{"compound": "CsLiHg4Bi2", "space_group": "P3m1", "method": "MACE-MPA-0 (machine-learned potential)", "Voigt–Reuss–Hill shear modulus [GPa]": 2.26, "Hill Young's modulus E_H [GPa]": 6.35, "stiffness matrix element C11 [GPa]": 13.86, "stiffness matrix element C12 [GPa]": 9.40, "stiffness matrix element C13 [GPa]": 9.07, "stiffness matrix element C33 [GPa]": 19.52}
{"compound": "ZrVSe4", "space_group": "P2/m", "method": "r²SCAN+rVV10", "electronic density of states near the Fermi level (within about 0.2 eV) [states/eV per atom]": 0.359, "spin polarization around the Fermi energy [%]": 65.31, "maximum local spin moment [μ_B]": 1.462}
{"compound": "Hf3Te2", "space_group": "I4/mmm", "system": "+2.4% biaxial strain in the (001) plane, other dimensions held", "method": "HSE12", "electronic density of states near the Fermi level (within about 0.2 eV) [states/eV per atom]": 0.297}
{"compound": "ordered Mg0.5Zn0.25Hg0.25Te", "space_group": "Pm", "method": "HSE", "average volume per atom [Å3/atom]": 32.9}
{"compound": "CH7N7O4", "space_group": "Pc", "system": "+2.4% biaxial strain in the (001) plane", "method": "PET-OMAD-S+D3(BJ) (machine-learned potential)", "average volume per atom [Å3/atom]": 9.1, "measured": "unstrained CH7N7O4 (Pc): volume = 9.59 Å³/atom (293 K, diffraction)"}
{"compound": "Ge4SSe2Te", "space_group": "I-4m2", "method": "PET-MAD-S 1.6 (machine-learned potential)", "average volume per atom [Å3/atom]": 23.0}
{"compound": "Mn3FePd4", "space_group": "P2/m", "system": "-1% biaxial strain in the (001) plane", "method": "GGA-PBEsol", "electronic density of states near the Fermi level (within about 0.2 eV) [states/eV per atom]": 0.701, "spin polarization around the Fermi energy [%]": -55.86, "maximum local spin moment [μ_B]": 3.791, "energy relative to the unstrained structure [meV/atom]": 3.075, "average in-plane stress (tensile positive) [GPa]": -3.355}
{"compound": "TiAgAl3", "space_group": "P3m1", "method": "MS-PBEl", "electronic density of states near the Fermi level (within about 0.2 eV) [states/eV per atom]": 0.590}
{"compound": "ordered Mg1.5Zn0.25Cd0.25PdSi", "space_group": "Cm", "method": "SevenNet-l3i5 (machine-learned potential)", "average volume per atom [Å3/atom]": 17.1}
{"compound": "TaNiGe", "space_group": "Imm2", "method": "GGA-PBEsol", "electronic density of states near the Fermi level (within about 0.2 eV) [states/eV per atom]": 0.441, "total energy with respect to the Pnma structure [meV/atom]": 59.79}
{"compound": "Rh3PtAl4", "space_group": "Pmmm", "method": "SevenNet-0 (machine-learned potential)", "remark": "doubtful: it relaxed to a cell whose proportions differ from the given one's by over 8%", "lowest zone-centre optic mode frequency (negative when imaginary) [cm^-1]": 61.66}
{"compound": "Ti2SnSe6", "space_group": "P-31m", "method": "rev-vdW-DF2", "ΔH_f [eV per atom]": -0.82}